DFT results

* cubic cesium chloride (CsCl) [Pm-3m, #221]: GGA-PBE relative permittivity εr (electronic contribution, averaged over directions) 2.751 [measured: electronic permittivity = 2.63 (290 K)]
* monoclinic ScGaAl2N4 [Pm, #6]: PET-MAD-S 1.6 (machine-learned potential) average volume per atom 11.6 Å^3/atom
* face-centered cubic silver: GGA-PBEsol (remark: doubtful) K0 119 GPa [measured: bulk modulus = 105 GPa]
* hexagonal tungsten carbide (WC) [P63mc, #186], fixed WN cell: PET-MAD-S 1.6 (machine-learned potential) K0 330 GPa [measured: unstrained WC (P-6m2): bulk modulus = 384 GPa (multi-anvil XRD equation of state)]
* trigonal CdZnAsI [P3m1, #156]: PBEsol+D3(BJ) E_form -0.23 eV/atom
* cubic RhAl3 [Pm-3m, #221]: PET-MAD-S 1.6 (machine-learned potential) lowest zone-center optical phonon frequency (negative if imaginary) 147.1 cm⁻¹
* tetragonal Cs3BrI2 [I4/mmm, #139], (001)-plane biaxial strain: -2.25%, cell clamped out of plane: r²SCAN E_strain 5.586 meV per atom, direction-averaged in-plane stress σip (positive for tension) -0.735 GPa
* Ti6GaSb [P-6m2], at 2.5 GPa: r²SCAN D(E) averaged from about 0.2 eV below to about 0.2 eV above EF 0.920 states/eV per atom
* tetragonal Ba8As4OH2 [I4/mmm, #139]: HSE03 computed bandgap energy 1.04 eV
* rhombohedral K2TaNbO6 [R3m, #160], (0001)-plane biaxial strain: -0.75%: PET-OMat-S (machine-learned potential) E_strain 1.308 meV per atom, direction-averaged in-plane stress σip (positive for tension) -2.116 GPa
* rhombohedral In4P2AsN [R3m, #160]: GFN1-xTB (tight binding) K0 61 GPa
* MnFePdNi9 [P4mm]: SCAN average volume per atom 11.1 Å^3/atom
* trigonal Ge2Si [P3m1, #156]: PET-OMat-S (machine-learned potential) lowest zone-center optical phonon frequency (negative if imaginary) 63.13 cm⁻¹
* rhombohedral Ru2CoIrSi8 [R3m, #160], at p = 12 GPa: PET-MAD-S 1.6 (machine-learned potential) average volume per atom 13.6 Å^3/atom
* orthorhombic KNaGeAs2 [Ima2, #46], (001)-plane biaxial strain: -1.5%, cell clamped out of plane: GGA-PBEsol computed bandgap energy 0.63 eV
* tetragonal Pb2HfZrO6 [P4mm, #99], (100)-plane biaxial strain: +1%: GGA-PBEsol E_strain 2.241 meV per atom, direction-averaged in-plane stress σip (positive for tension) 2.594 GPa